First-principles data

TiO2 (Fm-3m) (on the lattice of ZrO2) was studied in DFT (PBE), where its harmonic average of the effective mass of holes over crystal directions equals 0.577 m_0. Experiment gives unstrained TiO2 (anatase, I41/amd) a hole mass of 0.8 m_e.
Within GFN1-xTB (tight binding), C3 Si2 (R3m, no. 160) (under an applied pressure of 3 GPa) (remark: doubtful: it relaxed to a cell whose proportions differ from the given one's by over 8%) is found to have a volume per atom of 10.2 Å^3/atom.
Cd2 F1 N1 (R-3m, no. 166) (uniaxial strain ∥ [0001]: +1.5%, transverse dimensions constant) was studied in DFT (PBEsol), where its DOS near E<sub>F</sub> (about ±0.2 eV) equals 0.161 states/eV per atom and its average v<sub>F</sub> equals 2.294 10⁵ m/s.
corundum V<sub>2</sub>O<sub>3</sub> (R-3c, no. 167) was studied in DFT-LDA, where its ρ<sub>calc</sub> equals 5.499 g/cc, its average nearest-neighbour interatomic distance equals 1.921 Å, its lattice parameter a equals 4.707 Å, its cell parameter along the c axis equals 14.15 Å and its average distance from the V site to its 6 nearest neighbors equals 1.961 Å. In the lab, it shows a density of 4.87 g/cm³ (corundum, given as specific gravity) and a = 4.954 Å (corundum, X-ray diffraction).